Simulation summary

formula & space group & case & expt. & theory & remark & result \\
\hline
SnGeSi8 & R3m & +1.5% biaxial strain in the (0001) plane, other dimensions held & - & DFT-PBE & - & energy difference ΔE with respect to the unstrained lattice 5.736 meV/atom; avg. in-plane stress (+ = tension) 2.752 GPa \\
ZrPCl & P3m1 & +0.8% biaxial strain in the (0001) plane & - & PBE+D3(BJ) & - & ε(0) 21.6 \\
CuRh2N2Cl2 & R3m & +0.75% biaxial strain in the (11-20) plane & - & DFT-PBEsol & - & a-axis length 6.228 Å; unit-cell parameter c 17.37 Å; ρ$_{calc}$ 6.334 g cm⁻³; mean NN distance 2.059 Å; d$_{min}$(Cl–first shell) 2.279 Å; longest Cl–X distance (X = first-shell neighbor) 2.638 Å \\
LiNbO$_2$ & No. 194 & (0001) biaxial strain, ε$_∥$ = +3%, ε$_⊥$ = 0 & - & DFT-r2SCAN & - & calculated minimum direct band gap 1.670 eV \\
TiBiFe2O6 & R3 & - & - & DFT-PBE & - & DOS within ~0.2 eV of E$_F$ 0.734 states/eV per atom; spin polarisation near the Fermi level 20.61 %; max. atomic spin moment m$_s$ 3.528 Bohr magnetons \\
Ti$_4$NbN$_5$ & No. 166 & - & - & DFT-r2SCAN & - & DOS within ~0.2 eV of E$_F$ 0.398 states/eV per atom \\
B$_2$NSb & No. 38 & in the B$_2$NAs lattice & - & DFT (LDA) & - & DOS within ~0.4 eV of E$_F$ 0.180 states/eV per atom \\
cubic Laves phase SrPt$_2$ & - & - & - & DFT-PBEsol & without LO-TO splitting & highest optical phonon frequency at Γ 197 cm^-1 \\
SnReS$_2$Se$_2$ & No. 156 & - & - & DFT (LDA) & - & DOS within ~0.4 eV of E$_F$ 0.458 states/eV per atom \\
WTiO$_4$ & No. 31 & at a pressure of 8 GPa & - & DFT (LDA) & - & DOS within ~0.4 eV of E$_F$ 0.406 states/eV per atom \\
bcc Sc & - & - & - & revPBE & - & DOS within ~0.2 eV of E$_F$ 2.581 states/eV per atom; average Fermi velocity 2.230 10⁵ m/s \\
MgZnF$_4$ & No. 141 & - & - & SevenNet-0 (machine-learned potential) & without LO-TO splitting & highest optical phonon frequency at Γ 439 cm^-1 \\
3R-CuYO$_2$ & - & - & - & DFT-PBEsol & without LO-TO splitting & highest optical phonon frequency at Γ 674 cm^-1 \\
Ga$_3$AlAs$_4$ & No. 156 & - & - & DFT (LDA) & - & volume 22.2 Å³/atom \\
Zn2STe & R3m & +0.8% biaxial strain in the (0001) plane & - & PET-OMAD-S (machine-learned potential) & - & volume 23.7 Å³/atom \\
H$_2$NiO$_2$ & No. 12 & - & H2NiO2 (beta, brucite type, P-3m1): ordered moment 2 μB (powder, for Ni, neutron diffraction) & r2SCAN+rVV10 & - & max. Γ phonon freq. (computed cell) 3746 cm^-1; max. atomic spin moment m$_s$ 1.673 Bohr magnetons \\